Simulation summary

LDA gives a sheet of β-PbO [Pbcm] (2 layers) an E_vac − E_VBM of 5.1 eV.
LAK predicts that a sheet of 3R-MoS2 [#160] (3 layers) (remark: doubtful) has an E_vac − E_VBM of 5.6 eV. In experiments on MoS2 (2H monolayer, P63/mmc), the ionisation energy is 6.02 eV (monolayer, UPS).
PBE predicts that Pb3HgSeTe3 [#38] has an E_form of -0.4 eV/atom.
PBE gives the (110) surface of TiNbSi4 [F222] (8.3 Å film) a surface energy per unit area of 2.4 J/m^2.
PBEsol gives a (010)-oriented surface of In4GaPAs4 [#44] (4.2 Å film) a surface energy per unit area of 0.5 J/m^2.
PBE predicts that a (10-10)-oriented surface of YAgSi [#189] (6.0 Å film) has a calculated bandgap of 0.0 eV.
PBE predicts that a sheet of H3OCl has an a-axis length of 4.766 Å.
MACE-MPA-0+D3(BJ) (machine-learned potential) gives BaSrZrTiO6 [#82] a volume of 14 Å³ per atom.
PBEsol predicts that a sheet of CrSBr has an E_vac − E_VBM of 5.8 eV.
LDA gives a sheet of NbWReS6 [Cm] (1 layer) an EA of 4.6 eV.
SevenNet-0+D3(BJ) (machine-learned potential) gives the neutral v_{Ga} defect (next to 1 N and 3 P) in GaAlNP [#156] (under -1% of biaxial strain in the (0001) plane (on the ordered crystal's own axes), 32-atom cell, from the pure elements) an E_f of 0.0 eV.
r2SCAN+D4 predicts that a (11-20)-oriented surface of CuPt-ordered InGaSb2 [#160] (6.7 Å film) (remark: doubtful: it includes the strain energy of another functional's geometry) has a surface energy per unit area of 0.6 J/m^2.